{"compound": "LaYTl2S4", "space_group": "P2/m", "system": "(001) in-plane biaxial strain of +2.4%, no out-of-plane cell relaxation", "method": "MS1", "elastic strain energy [meV per atom]": 10.04, "mean biaxial stress (tension positive) [GPa]": 2.432}
{"compound": "Hf3In", "space_group": "Pm-3n", "system": "at a pressure of 6 GPa", "method": "hybrid DFT (HSE06)", "DOS near EF (about ±0.2 eV) [states/eV per atom]": 0.641}
{"compound": "NaLiCoSnO4", "space_group": "P2/m", "method": "hybrid DFT (HSE06)", "remark": "doubtful: the cell and its end members may not have kept one structure", "energy relative to the composition-weighted average of Na2CoSnO4 and Li2CoSnO4 in their P2/m forms [meV per atom]": 35.16}
{"compound": "InAl2PAs2", "space_group": "Imm2", "system": "at 2 GPa", "method": "DFT (PBEsol)", "mean atomic volume [Å^3/atom]": 23.0}
{"compound": "MgTiAuPt", "space_group": "F-43m", "method": "r2SCAN+SOC", "DOS near EF (about ±0.2 eV) [states/eV per atom]": 0.687, "average band velocity magnitude at EF [10⁵ m/s]": 4.272}
{"compound": "Ba3Hf2O7", "space_group": "I4/mmm", "system": "biaxially strained by +1.5% in the (100) plane", "method": "DFT (PBEsol)", "lowest q = 0 optical phonon frequency ν_opt (minus sign if imaginary) [cm-1]": 58.55, "⟨ε∞⟩": 4.544, "polarization-averaged long-wavelength refractive index": 2.132}
{"compound": "Au2SbAsS4", "space_group": "P1", "system": "(010) in-plane biaxial strain of -3%, no out-of-plane cell relaxation", "method": "DFT (r2SCAN)", "calculated energy band gap [eV]": 1.15}
{"compound": "Sr2Ru4GaGeAs2", "space_group": "Amm2", "method": "vdW-DF-cx", "mean atomic volume [Å^3/atom]": 19.0}
{"compound": "Mg3Y3PdSi2", "space_group": "P-62m", "method": "DFT (r2SCAN)", "mean atomic volume [Å^3/atom]": 21.5}
{"compound": "MgHg2S3", "space_group": "Cm", "method": "hybrid DFT (HSE06)", "calculated energy band gap [eV]": 1.53}
{"compound": "WNi", "space_group": "Pmma", "method": "hybrid DFT (HSE06)", "DOS near EF (about ±0.2 eV) [states/eV per atom]": 0.544, "average band velocity magnitude at EF [10⁵ m/s]": 4.709}
{"compound": "gamma-TaNO", "system": "biaxially strained by -0.8% in the (001) plane", "method": "AM05", "mean atomic volume [Å^3/atom]": 13.2, "experiment": "unstrained TaNO (C2/m): volume = 13.51 Å³/atom (diffraction)"}